Calculated properties

## Hf6Al2N (Fm-3m, No. 225), (111) face, 10.0 Å thick layer
r²SCAN results
surface formation energy: 2.0 J/m²

## RbVP2S7 (C2)
HISS results
theoretical maximum bandgap in the neighbourhood of the Fermi energy: 3.182 eV
theoretical occupied-unoccupied gap: 3.182 eV
largest on-site spin moment: 1.865 Bohr magnetons

## Ta2Nb4C3N3 (P-3m1, No. 164)
HISS results
near-Fermi-level density of states (DOS, window half-width ≈ 0.4 eV): 0.233 states/eV per atom

## LaRhNiP2 (P4/nmm), (100) surface, 12.2 Å film
PBEsol results
near-Fermi-level density of states (DOS, window half-width ≈ 0.2 eV): 0.401 states/eV per atom

## Nb3MoS7Se (R3m, No. 160), neutral S vacancy (V_{S}) (site 1 of 7), 36-atom cell, chemical potentials of the pure elements
r2SCAN+SOC results
remark: doubtful: it includes the strain energy of another functional's geometry
formation energy E_f: 3.3 eV

## Ag2GeSSe2 (Cmc21, No. 36), Si dopant on a Ge site (Si_{Ge}), site fraction 1/6
optPBE-vdW results
remark: doubtful: it includes the strain energy of another functional's geometry
substitution energy E_sub: -0.6 eV

## PdNi4 (C2/m, No. 12)
LDA results
magnetization M: 0.6 μB/atom

## YAu3Ga2 (C2/m), (100) surface, 15.2 Å film
PET-MAD-S 1.6 (machine-learned potential) results
surface formation energy: 1.1 J/m²

## PtCuAl4 (C2/m, No. 12), (001) face, 21.1 Å thick layer
r²SCAN results
surface formation energy: 1.9 J/m²

## Ba3WO6 (C2/m), (010) surface, 9.1 Å film
HSE06 results
surface formation energy: 0.8 J/m²

## CaTiO3 (R-3, No. 148), S dopant on an O site (S_{O}), site fraction 1/24
HSE06 results
theoretical maximum bandgap in the neighbourhood of the Fermi energy: 4.402 eV
theoretical occupied-unoccupied gap: 4.402 eV
experiment: undoped CaTiO3 (orthorhombic perovskite, Pnma): band gap = 3.5 eV

## Ca2CrN3 (P-1, No. 2), Sc dopant on a Ca site (Sc_{Ca}) (site 1 of 2), site fraction 1/12
rev-vdW-DF2 results
theoretical occupied-unoccupied gap: 0.000 eV

## CuGeO3, neutral Ge vacancy (V_{Ge}) in a sheet, supercell size: 30 atoms
PBEsol results
remark: not the ground state; doubtful
electron affinity (EA): 6.5 eV

## Ga4Al2N3P3 (R3)
PBEsol results
theoretical band gap: 0.0 eV

## TlCrVI6 (P312, No. 149)
HISS results
magnetization M: 0.7 μB/atom

## Ba2Ag6In (P-3m1, No. 164), (10-11) face, 8.2 Å thick layer
mBEEF results
near-Fermi-level density of states (DOS, window half-width ≈ 0.2 eV): 0.547 states/eV per atom

## reidite (ZrSiO4), Li dopant on a Si site (Li_{Si}), site fraction 1/4
M06-SX results
theoretical maximum bandgap in the neighbourhood of the Fermi energy: 3.558 eV
theoretical occupied-unoccupied gap: 0.482 eV
total spin moment m_s of the cell: 3 Bohr magnetons
largest on-site spin moment: 0.693 Bohr magnetons
experiment: undoped ZrSiO4 (body-centred tetragonal, I41/amd): band gap = 6.5 eV (approximate experimental value)

## Ba2GeO2Te2 (P21/m, No. 11), neutral Ge interstitial (Ge_{i}), supercell size: 28 atoms
HSE06 results
theoretical maximum bandgap in the neighbourhood of the Fermi energy: 0.665 eV
theoretical occupied-unoccupied gap: 0.440 eV

## CsFeGaF6 (P312), neutral O interstitial, 27-atom cell, from the pure elements
PBEsol results
formation energy E_f: -1.6 eV

## Al3NP2 (P63mc, No. 186), neutral antisite Al on the P sublattice (Al_{P}) (site 1 of 2), 48-atom cell, chemical potentials of the pure elements
r2SCAN+D3(BJ) results
remark: doubtful
formation energy E_f: 4.2 eV

## CaAl2O4 (P21/m, No. 11), Hf dopant on an Al site (Hf_{Al}) (site 2 of 2), site fraction 1/8
r2SCAN+D3(BJ)-ATM results
total spin moment m_s of the cell: 1 Bohr magnetons
largest on-site spin moment: 0.117 Bohr magnetons

## Sc5MnCu4 (P4/mmm, No. 123)
LDA results
magnetization M: 0.1 μB/atom

## ordered Si0.5Ge0.3Sn0.2 (Imm2, No. 44)
HSE06 results
theoretical maximum bandgap in the neighbourhood of the Fermi energy: 0.561 eV
theoretical occupied-unoccupied gap: 0.561 eV

## Mg2Ni3P (P63/mmc, No. 194)
PBEsol+DMFT results
maximum dynamically screened moment of a d shell in the paramagnetic state: 0.069 Bohr magnetons
largest instantaneous d-shell magnetic moment: 0.951 Bohr magnetons
quasiparticle mass renormalization: 1.295